Computed values

orthorhombic Pt3WMo2Nb6 [Immm] / rev-vdW-DF2 (remark: doubtful: it includes the strain energy of another functional's geometry) / energy of formation: -0.19 eV per atom
hexagonal VTiGe [P-62m] / HSE06 hybrid DFT / density of states within about 0.2 eV of the Fermi level: 0.385 states/eV per atom / spin polarisation near the Fermi level: -20.18 % / largest spin moment on one atom: 1.911 μB
alpha-germanium(II) telluride [R3m], under uniaxial strain of +1% in the [11-20] direction / TPSSh / calculated band gap: 0.79 eV [observed: unstrained GeTe (distorted rock salt, R3m): band gap 0.6 eV]
tetragonal Ag2WS4 (silver tetrathiotungstate) [I-42m] / rVV10 / lowest optical phonon at the zone centre (negative if imaginary): 41.76 cm⁻¹
monoclinic nickel tungsten oxide, +1.5% (100) biaxial strain / r2SCAN+rVV10 (remark: not the ground state) / largest spin moment on one atom: 1.697 μB [observed: unstrained NiWO4 (P2/c): ordered moment 2.25 μB (single crystal, for Ni, single-crystal neutron diffraction)]
tetragonal ZnAgCu2 [P4/mmm] / r2SCAN meta-GGA (remark: without LO-TO splitting) / top optical phonon: 206 cm⁻¹
orthorhombic Ti2WTaSi4 [Pmm2] / r2SCAN meta-GGA / volume: 15.0 Å³ per atom
tetragonal PdZrMg2 [P4/mmm] / DFT (PBEsol) / lowest optical phonon at the zone centre (negative if imaginary): 104.6 cm⁻¹
monoclinic ordered AlP0.4As0.6 [C2] / r2SCAN meta-GGA / static permittivity: 9.9
BaSrAg2P2 [P-3m1] / r2SCAN meta-GGA (remark: doubtful) / mean electron mass: 1.01 electron masses
orthorhombic Bi2OS2 [Cmc21] / r2SCAN meta-GGA / volume: 22.7 Å³ per atom
orthorhombic Al2InBAs4 [Amm2] / PET-MAD-S 1.6 (machine-learned potential) (remark: without LO-TO splitting) / top optical phonon: 517 cm⁻¹
Pb3HgSe2Te2 [P3m1] / HSE12 / calculated smallest direct gap: 1.458 eV
rhombohedral GaY2Lu2N5 [R-3m] / AM05 / volume: 12.8 Å³ per atom
In2Te5 [I4/m], -1.5% biaxial strain in the (001) plane / HSE12s (remark: without LO-TO splitting) / top optical phonon: 197 cm⁻¹
Mg2HfO4 [C2/m] / TM / calculated smallest direct gap: 3.780 eV
monoclinic Al2AgS3I [Cm], cell parameters taken from AgGa2S3I / MACE-MPA-0+D3(BJ) (machine-learned potential) / lowest optical phonon at the zone centre (negative if imaginary): 28.25 cm⁻¹
rhombohedral W2GaCuO6 [R3], -0.8% (0001) biaxial strain / AM05 / calculated band gap: 0.00 eV
InVO4 [F-43m] / LAK / energy of formation: -2.21 eV per atom
trigonal InNaTe2 [P-3m1] / PET-OMat-S (machine-learned potential) (remark: without LO-TO splitting) / top optical phonon: 163 cm⁻¹
TaRuAl [P-62m] / r2SCAN+rVV10 / energy of formation: -0.48 eV per atom
trigonal LuLiSeTe [P3m1] / DFT (PBEsol) / elastic constant C13: 22.33 GPa / elastic constant C33: 57.25 GPa / elastic constant C44: 3.36 GPa / Poisson's ratio (Hill average): 0.366
ZnBiP [I212121] / DFT (PBEsol) / energy of formation: 0.05 eV per atom
monoclinic AlSc2YN4 [Pm] / SCAN / volume: 13.6 Å³ per atom
rhombohedral Al4InP4As [R3m] / r2SCAN meta-GGA (remark: without LO-TO splitting) / top optical phonon: 471 cm⁻¹
tetragonal HgNa2SiSe4 [I-42m] / DFT (PBEsol) / energy of formation: -0.62 eV per atom
fluorite-type strontium dichloride, biaxially strained by -4.5% in the (001) plane, cell otherwise fixed / DFT (PBEsol) / calculated smallest direct gap: 5.116 eV [observed: unstrained SrCl2 (Fm-3m): band gap 7.5 eV (Cl K and L2)]
orthorhombic ZnInPt2 [Pmmm] / DFT (PBEsol) / lowest optical phonon at the zone centre (negative if imaginary): 67.14 cm⁻¹ / electron-phonon coupling constant λ: 0.233 / electrons' mean free path at 300 K: 25.22 nm
monoclinic Zn4SrBaO6 [C2/m] / rigid-ion Morse (force field) / bulk modulus: 121 GPa
tetragonal CdLiKS2 [I-4m2] / B1WC / calculated band gap: 2.89 eV
Co4SiGe [Imma] / HSE06 hybrid DFT (remark: doubtful) / volume: 12.9 Å³ per atom
monoclinic CuBrCl [P21/m] / HSE03 (remark: doubtful) / largest spin moment on one atom: 0.593 μB